With DD-RSH-CAM, we obtain for C4H20Cl6Ir2O6 (space group P-1) a computed band gap of 6.23 eV.
Calculations on Nb2CN (space group P-3m1) (+1.5% biaxial strain in the (10-10) plane) with rSCAN yield a computed band gap of 0.00 eV.
With SCAN, we obtain for TiWRu3Al3 (space group Pmm2) (remark: doubtful: it includes the strain energy of another functional's geometry) an energy of formation of -0.37 eV per atom.
Calculations on HfPd5 (space group Cmmm) with r2SCAN meta-GGA yield a density of 12.64 g/cm³, a mean distance to the nearest neighbour of 2.775 Å, a lattice constant a of 3.992 Å, a lattice constant b of 11.72 Å, a lattice constant c of 3.992 Å and a mean distance from the Hf site to its 12 nearest neighbours of 2.793 Å.
Calculations on indium monosulfide (InS) (space group P6_3/mmc) (at 4 GPa) with GLLB-SC yield a computed smallest direct gap of 1.876 eV. In experiments on InS (β, orthorhombic) at ambient pressure, the smallest direct gap is 2.58 eV.
Calculations on LaLuSi2 (space group Amm2) with HSEsol yield a density of states within about 0.2 eV of the Fermi level of 0.540 states/eV per atom and a mean Fermi velocity of 4.079 10⁵ m/s.
With PET-OMat-S+D3(BJ) (machine-learned potential), we obtain for ordered CdSe0.125Te0.875 (space group Pmm2) a shear modulus (Hill average) of 11.86 GPa, a Young's modulus (Hill average) of 32.43 GPa, a Poisson's ratio (Hill average) of 0.367, a longitudinal speed of sound in a polycrystal of 3.138 km/s, a transverse speed of sound in a polycrystal of 1.439 km/s and an elastic Debye temperature of 149.2 K.
With DD-RSH-CAM, we obtain for SrMnWO6 (space group P312) a largest spin moment on one atom of 3.263 μB.
With PET-OMAD-S (machine-learned potential), we obtain for Nb3Ir2 (space group P4/mmm) a shear modulus (Hill average) of 58.49 GPa, a Young's modulus (Hill average) of 161.2 GPa, an elastic constant C11 of 356.3 GPa, an elastic constant C12 of 102.7 GPa, an elastic constant C13 of 183.3 GPa and an elastic constant C33 of 349.9 GPa.
Calculations on ordered ZrTa0.5Nb0.5Ge (space group Immm) (+2.4% biaxial strain in the (001) plane, other dimensions held) with r2SCAN meta-GGA yield a mean distance to the nearest neighbour of 2.821 Å, a shortest distance from Zr to its first shell of neighbours of 2.850 Å and a longest distance from Zr to its first shell of neighbours of 2.866 Å.
Calculations on PdO2F2 (space group P-1) (at 0.5 GPa) with HSE06+D3 yield a longest distance from F to its first shell of neighbours of 2.112 Å and a change in volume of -1.867 %.
With SevenNet-0 (machine-learned potential), we obtain for ordered Sn0.5Si0.5C (space group Pmm2) (remark: doubtful: it includes the strain energy of another functional's geometry) an energy of formation of 0.63 eV per atom.
With r2SCAN meta-GGA, we obtain for VAu2 (space group P6/mmm) (on the lattice of NbAu2) (remark: doubtful) a shear modulus (Hill average) of 26.23 GPa, a Young's modulus (Hill average) of 72.97 GPa, an elastic constant C11 of 168.6 GPa, an elastic constant C12 of 135.4 GPa, an elastic constant C13 of 35.25 GPa and an elastic constant C33 of 256.7 GPa.
Calculations on CuV2Se6 (space group C2/m) with PBEsol+DMFT yield a largest lasting moment of a d shell in the paramagnet of 0.237 μB, a largest instantaneous moment of a d shell of 1.832 μB and a mass enhancement of the quasiparticles of 1.157.
Calculations on Se (space group Cmcm) with HSE06+D3 yield a volume of 31.1 Å³ per atom. As measured, Se (P21/c) has a volume of 30.28 Å³/atom (diffraction).
With MACE-MPA-0 (machine-learned potential), we obtain for Ge2SnS2Te (space group P-3m1) a volume of 24.0 Å³ per atom.